First-principles data

crystal  space group  system  measured  method  remark  result
K2VF6  I4/mmm  -  -  DFT (r2SCAN)  -  density 2.95 g/cm³; E_hull (compound itself excluded from the hull) 20 meV atom⁻¹; energy of cohesion 4.51 eV/atom
Fr3SnBr5  P63/mcm  -  -  r2SCAN+rVV10  -  total magnetic moment per atom 0.00 μB/atom
Mg4Mo3O13  P-43m  NM calculation  -  DFT (PBE)  -  calculated bandgap 3.90 eV
RbBe2F5  P321  -  -  DFT (r2SCAN)  -  E_form -3.44 eV/atom
TlPbBiF6  P-6  -  -  a learned potential, harmonic, on a structure that the potential relaxed and DFT didn't  -  minimum optical mode frequency at Γ from a machine-learning force field (MLFF, imaginary modes negative) -72 cm^-1; highest Γ-point phonon frequency without LO-TO splitting (machine-learning potential) 405 cm^-1; lowest cell-doubling zone-boundary phonon frequency (MLIP, imaginary modes shown as negative) -98 cm^-1; imaginary soft-mode frequency from an ML potential (most negative value, 0 if none) -98 cm^-1; phonon ω_max (MLIP) 406 cm^-1
W6OsBe  Pm-3  -  -  DFT (r2SCAN)  -  total magnetic moment per atom 0.00 μB/atom
Rh3Be4  C2/m  -  -  DFT (r2SCAN)  -  atomic volume 10.2 Å³ per atom
NaAg2LuF8  I422  -  -  DFT (r2SCAN)  -  maximum atomic magnetic moment μ_max 0.58 μ_B; saturation magnetic polarisation Js 0.00 T; ferromagnetic stabilization energy relative to the lowest competing magnetic order -6 meV per magnetic atom
CsMgAlF6  Imma  -  -  DFT (r2SCAN)  -  E_form -3.76 eV/atom
12R-Rb2LiFeF6  -  -  -  r2SCAN+U  the magnetic order is undecided  total magnetic moment per atom 0.00 μB/atom
Na2Se3  Cmc21  -  -  r2SCAN+rVV10  -  elastic shear modulus 10 GPa; Young's modulus 27 GPa
ZrV4N5  R-3m  -  -  DFT (PBE)  -  density 6.43 g/cm³; E_hull (compound itself excluded from the hull) 214 meV atom⁻¹; energy of cohesion 6.47 eV/atom; density of states at the Fermi level 0.69 per eV per atom
Rb2CuBr2Cl2  Cmce  -  -  r2SCAN+rVV10  the magnetic order is undecided  maximum atomic magnetic moment μ_max 0.55 μ_B; saturation magnetic polarisation Js 0.00 T; ferromagnetic stabilization energy relative to the lowest competing magnetic order -1 meV per magnetic atom
BaAgVO4  P-3m1  -  -  r2SCAN+U  -  density 5.41 g/cm³; E_hull (compound itself excluded from the hull) 139 meV atom⁻¹
LiV2Cl6  P312  -  -  r2SCAN+U+rVV10  -  atomic volume 21.5 Å³ per atom
KAg  Pm-3m  -  -  DFT (PBE)  -  atomic volume 35.1 Å³ per atom
Na2ZnCl4  I-42m  -  -  DFT (r2SCAN)  -  E_form -1.75 eV/atom
tetragonal barium acetylide  I4/mmm  -  formation enthalpy = -17.7 kcal/mol (298 K)  DFT (r2SCAN)  -  E_form -0.09 eV/atom
NbVF7  Cmcm  -  -  r2SCAN+U  -  E_form -3.27 eV/atom
K3CdTl12  Fm-3  -  -  r2SCAN+rVV10  -  atomic volume 31.8 Å³ per atom
LuUAs2  R-3m  -  -  DFT (r2SCAN)  -  atomic volume 24.1 Å³ per atom
ScAlSi  Cmmm  -  -  DFT (r2SCAN)  -  total magnetic moment per atom 0.00 μB/atom
CaZn(CO3)2  R32  -  -  DFT (r2SCAN)  -  atomic volume 10.9 Å³ per atom
BaMgSe2  R-3m  -  -  r2SCANh  -  E_form -1.85 eV/atom
PbYCuSe3  Cmcm  -  -  DFT (r2SCAN)  -  E_form -1.19 eV/atom
Y3O4Br  Cmcm  -  -  hybrid DFT (HSE06)  -  atomic volume 17.2 Å³ per atom
Fe2O3·2H2O  C2  -  -  r2SCAN+U+rVV10  -  atomic volume 10.5 Å³ per atom
LaMn7O12  C2/m  -  net moment = 0.2 μB/atom (a remanent moment, at a low temperature, by magnetisation measurements, on a polycrystal)  r2SCAN+U  -  total magnetic moment per atom 1.40 μB/atom
LiFe3O6  R3  -  -  DFT (r2SCAN)  -  maximum atomic magnetic moment μ_max 3.63 μ_B; saturation magnetic polarisation Js 0.00 T; ferromagnetic stabilization energy relative to the lowest competing magnetic order -191.5 meV per magnetic atom
V2MnSi2  P4/mbm  -  -  DFT (r2SCAN)  -  density 5.46 g/cm³; E_hull (compound itself excluded from the hull) 37 meV atom⁻¹; energy of cohesion 4.88 eV/atom; density of states at the Fermi level 0.25 per eV per atom
Re2Pt  Pnma  -  -  DFT (r2SCAN)  -  E_form -0.17 eV/atom
Lu2O2(SeO3)  Cc  -  -  r2SCAN+rVV10  -  E_form -2.75 eV/atom